DFT results

At the PBE+D3(BJ) level, simple cubic As shows a lattice parameter a of 2.692 angstrom, a calculated density of 6.374 g/cm³, a nearest-neighbor distance averaged over all atoms of 2.692 angstrom and a min. NN distance for As of 2.692 angstrom. Experiment gives As (α, rhombohedral, R-3m) a density of 5.778 g/cm³.

At the DFT (PBEsol) level, Rb2S [Pnma, no. 62] shows a lattice parameter a of 8.218 angstrom, a cell length b of 5.049 angstrom, a unit-cell parameter c of 9.868 angstrom, a calculated density of 3.293 g/cm³ and a nearest-neighbor distance averaged over all atoms of 3.256 angstrom. In the lab, Rb2S (Fm-3m) shows a density of 2.9 g/cm³.

According to DFT-LDA, Al2NiRu [P4/mmm, no. 123] has a lattice parameter a of 2.948 angstrom, a unit-cell parameter c of 5.624 angstrom, a calculated density of 7.260 g/cm³, a nearest-neighbor distance averaged over all atoms of 2.511 angstrom, a minimum distance from Ni to its nearest neighbors of 2.508 angstrom and a maximum first-shell bond length around nickel of 2.948 angstrom.

At the DFT (PBEsol) level, Li2SrNb2O7 [I4/mmm] (+3% biaxial strain in the (001) plane) shows a lattice parameter a of 4.066 angstrom, a unit-cell parameter c of 17.31 angstrom, a calculated density of 4.635 g/cm³, a nearest-neighbor distance averaged over all atoms of 2.044 angstrom, a minimum distance from Sr to its nearest neighbors of 2.767 angstrom and a maximum first-shell bond length around strontium of 2.875 angstrom. Experimentally, unstrained Li2SrNb2O7 (I4/mmm) has a = 3.958, c = 18.011 Å (diffraction).

According to DFT (PBE), KNi2O4Rb3 [Amm2, no. 38] (-2.4% (001) biaxial strain) has a lattice parameter a of 5.792 angstrom, a cell length b of 5.798 angstrom, a unit-cell parameter c of 13.26 angstrom, a calculated density of 3.557 g/cm³, a nearest-neighbor distance averaged over all atoms of 2.182 angstrom and a minimum distance from O to its nearest neighbors of 1.698 angstrom.

According to DFT (PBEsol), BaO6SrZr2 [P4/mmm, no. 123] has a lattice parameter a of 4.152 angstrom, a unit-cell parameter c of 8.302 angstrom, a calculated density of 5.841 g/cm³ and a nearest-neighbor distance averaged over all atoms of 2.239 angstrom.

At the DFT (PBEsol) level, Co3Ni3P2As4 [Cm] (+1.6% biaxial strain in the (010) plane) shows a lattice parameter a of 18.64 angstrom, a cell length b of 3.331 angstrom, a unit-cell parameter c of 5.055 angstrom, a calculated density of 7.561 g/cm³, a nearest-neighbor distance averaged over all atoms of 2.244 angstrom and a minimum distance from As to its nearest neighbors of 2.265 angstrom.

At the DFT (r2SCAN) level, GeO8Si3 [P3, no. 143] shows a lattice parameter a of 5.064 angstrom, a unit-cell parameter c of 8.725 angstrom, a calculated density of 2.441 g/cm³ and a nearest-neighbor distance averaged over all atoms of 1.618 angstrom.